Computed values

[r2SCAN] TaNbCo3Cu3 intermetallic [No. 187], biaxial ε_∥ = +1.2%, (11-20) plane: average volume per atom = 12.5 Å³/atom
[r2SCAN] scheelite-type AgTcO4 [I41/a]: average volume per atom = 13.5 Å³/atom; vs experimental value: volume = 13.84 Å³/atom (100 K, diffraction)